Calculated properties

Pt2SSe2Te [Pm], Sb substituting for Te, 1 in 4
functional: PET-OMat-S (machine-learned potential)
remark: doubtful: it includes the strain energy of another functional's geometry
substitution energy: -0.02 eV

Fe2CoNi [P4/mmm, no. 123], (110) surface plane, 4.1-Å-thick slab
functional: AM05
remark: doubtful: it includes the strain energy of another functional's geometry
surface energy: 2.60 J/m2

Zn2SO [P4/mmm, no. 123]
functional: MACE-MPA-0 (machine-learned potential)
volume: 13.2 Å³/atom

ZrSSe [P-3m1], sheet, 2 layers
functional: r2SCAN+rVV10
theoretical smallest direct gap: 1.257 eV

ZnAg3 [P63/mmc, no. 194], neutral carbon interstitial, supercell size: 24 atoms
functional: PBEsol
remark: doubtful
density of states within about 0.4 eV of the Fermi level: 0.273 states/eV per atom

rutile MnO2
functional: LDA
density of states within about 0.4 eV of the Fermi level: 0.276 states/eV per atom
largest spin moment on one atom: 2.583 μB
lab value: ordered moment 2.34 μB (rutile, for Mn, neutron scattering)

TaWTe4 [P-6m2, no. 187], neutral tantalum-on-tungsten antisite defect, supercell size: 24 atoms
functional: rev-vdW-DF2
remark: doubtful
density of states within about 0.4 eV of the Fermi level: 0.596 states/eV per atom

Si4GeC3 [P-43m], neutral C-on-Ge antisite, 32-atom cell, from the pure elements
functional: BLYP
remark: doubtful: it includes the strain energy of another functional's geometry
formation energy: -4.36 eV